DFT results

Calculations on the potassium copper sulfide KCu3S2 in C2/m, monoclinic with PBE (remark: doubtful: it includes the strain energy of another functional's geometry) yield a formation energy from the elements of -0.5 eV/atom.

With PET-OMAD-S+D3(BJ) (machine-learned potential), we obtain for GaAlN2 in P3m1 (+2% biaxial strain in the (0001) plane, other dimensions held) a strain energy per atom of 12.70 meV atom⁻¹ and a ⟨σ_∥⟩ (tension positive) of 9.125 GPa.

Calculations on TiMoSi4 in Amm2 (-1.2% biaxial strain in the (100) plane) with PBEsol yield a near-Fermi-level density of states (DOS, window half-width ≈ 0.2 eV) of 0.648 states/eV per atom, a strain energy per atom of 1.261 meV atom⁻¹ and a ⟨σ_∥⟩ (tension positive) of -0.685 GPa.

Calculations on geikielite (MgTiO3) in R-3 with PBEsol yield a calculated density of 3.911 g/cm3, a ⟨d_NN⟩ of 1.899 Å, a length of lattice vector a of 5.050 Å, a length of lattice vector c of 13.86 Å and an average distance from the Ti site to its 6 nearest neighbors of 1.978 Å. Measurements on it find a density of 3.896 g/cm³ (geikielite, rhombohedral, X-ray) and a = 5.054, c = 13.898 Å (ilmenite, ceramic, hexagonal setting, X-ray diffraction).

Calculations on Mo4S3Se3Te2 in P3m1 (+2.4% biaxial strain in the (0001) plane, other dimensions held) with r2SCAN yield a calculated energy band gap of 0.0 eV.

Calculations on SnBeSSe in P-6m2, hexagonal (at 4 GPa) with rev-vdW-DF2 yield a length of lattice vector a of 3.522 Å, a length of lattice vector c of 16.61 Å, a calculated density of 4.446 g/cm3, a ⟨d_NN⟩ of 2.343 Å and an average distance from the Be site to its 3 nearest neighbors of 2.034 Å.

With PBE, we obtain for rutile-type IrO2 (+1.5% equibiaxial strain in (001)) a cell volume per atom of 11 Å^3/atom. Experiment gives unstrained IrO2 (P42/mnm) a volume of 10.68 Å³/atom (diffraction).

Calculations on ScLuAlInO6 in R3 with SevenNet-0 (machine-learned potential) yield a K_0 of 131 GPa.